Q: What does PET-OMat-S+D3(BJ) (machine-learned potential) give for oxygen difluoride (I41/amd, tetragonal)?
A: The V/N is 16.7 Å³/atom.

Task: estimate the AM05 result for Cd1 P2 Sb2 Si2 Zn1 (C2, monoclinic).
Answer: V/N 23.9 Å³/atom

Q: What does HSE06 give for Zn5InTe (P4/mmm) (remark: without LO-TO splitting)?
A: The top zone-centre optical mode is 155 cm-1.

Q: What does RPA@r²SCAN give for F6 Pb1 Pd1 (R-3, rhombohedral)?
A: The ΔHf is -1.73 eV atom⁻¹.

Task: estimate the r2SCAN result for Be1 Bi1 Sb1 Si1 (Cc, monoclinic).
Answer: ΔHf 0.16 eV atom⁻¹

Experimentally, Nb2 Se1 (C2/m) has a volume of 18.51 Å³/atom (diffraction).
Q: What does r²SCAN+rVV10 give for Nb2 Se1 (P4/nmm, tetragonal)?
A: The V/N is 19.0 Å³/atom.

Task: estimate the PBEsol result for Pd3In (R-3m).
Answer: average DOS within approximately ±0.4 eV of the Fermi level 0.786 states/eV per atom

Q: What does PBEsol give for Ca2HgO3 (R-3m) (remark: without LO-TO splitting)?
A: The top zone-centre optical mode is 677 cm-1.

Task: estimate the r²SCAN+rVV10 result for NiAs-type titanium arsenide (pressure: 2 GPa).
Answer: V/N 17.3 Å³/atom

Task: estimate the HSE06 result for Ga1 In1 N3 Sc1 (P3m1, trigonal).
Answer: calculated Eg (direct) 2.881 eV

Task: estimate the r²SCAN+D3(BJ) result for Bi1 In1 Sb2 Se6 (R3m, rhombohedral).
Answer: hole eff. mass (directional harmonic avg.) 0.559 m_e

Task: estimate the PBEsol result for Be2 Na1 P2 Rb1 (P4mm, tetragonal) (remark: doubtful).
Answer: direction-averaged optical dielectric constant 7.809 and direction-averaged n(0) 2.794

Task: estimate the r2SCAN result for TiMo (Fd-3m).
Answer: V/N 15.9 Å³/atom

Q: What does optB86b-vdW give for Ga5 P4 Sb1 (Cm, monoclinic)?
A: The calculated Eg (direct) is 0.786 eV.

Task: estimate the PET-MAD-S 1.6 (machine-learned potential) result for Au1 P1 Sr2 (R3m, rhombohedral).
Answer: lowest optical phonon frequency at Γ (imaginary shown as negative) 62.76 cm-1, average κL at 300 K 1.291 W/(m·K), lattice thermal conductivity perpendicular to the c axis at 300 K 1.297 W/(m·K), phonon thermal conductivity along the c-axis at 300 K 1.279 W/(m·K) and directionally averaged lattice thermal conductivity at 300 K without isotope scattering 1.291 W/(m·K)

Q: What does r2SCAN give for Rb4AuI3 (Cmmm)?
A: The mass per unit volume is 3.918 g/cm3, the mean NN distance is 3.620 Å, the unit-cell parameter a is 10.33 Å, the b-axis lattice constant is 14.61 Å, the c is 5.164 Å and the average I-site bond length (6 nearest neighbors) is 3.674 Å.